Task: estimate the PBE+D3 result for MgCdZnTe3 (space group P3m1).
Answer: mean electron mass 0.11 electron masses

Q: What does MACE-MPA-0+D3(BJ) (machine-learned potential) give for silver chloride (space group P6_3mc) (remark: without LO-TO splitting)?
A: The top optical phonon is 217 cm⁻¹.
Experiment gives AgCl (Fm-3m) a highest zone-centre phonon of 105 cm⁻¹ (290 K, far-infrared reflection).

Q: What does MACE-MPA-0 (machine-learned potential) give for BaPbZr2O6 (space group Pmm2) (+3% biaxial strain in the (100) plane)?
A: The energy relative to the unstrained cell is 18.26 meV/atom and the mean in-plane stress, positive in tension is 5.590 GPa.

Task: estimate the PBEsol result for CuMgSe2 (space group R3m) (-2% uniaxial strain along [0001]).
Answer: density of states within about 0.2 eV of the Fermi level 0.607 states/eV per atom, mean Fermi velocity 3.552 10⁵ m/s, energy relative to the unstrained cell 1.641 meV/atom and uniaxial stress, positive in tension -1.027 GPa

Task: estimate the MACE-MPA-0 (machine-learned potential) result for cubic barium zirconate (space group Pm-3m) (+2% uniaxial strain along [111]).
Answer: volume 15.6 Å³ per atom
Measurements on unstrained BaZrO3 (Pm-3m) find a volume of 14.73 Å³/atom (diffraction).

Q: What does PET-OMat-S (machine-learned potential) give for Na5AlSe2S2 (space group P21)?
A: The bulk modulus is 22 GPa.

Q: What does SevenNet-l3i5 (machine-learned potential) give for antiperovskite Ca3SnO (space group Pm-3m) (+2.4% shear strain between [001] and [110])?
A: The energy relative to the unstrained cell is 1.456 meV/atom and the shear stress is 0.854 GPa.

Q: What does PET-OMat-S (machine-learned potential) give for Ti3Mo3Cu7 (space group R3m)?
A: The bulk modulus is 159 GPa.